Compound, Symmetry, Theory, Formation energy [eV per atom], expt.
RhO2, Fm-3m, MACE-MPA-0 (machine-learned potential), -0.65, "RhO2 (P42/mnm): formation enthalpy = -244.9 kJ/mol (powder, 298.15 K, solid-state EMF cell)"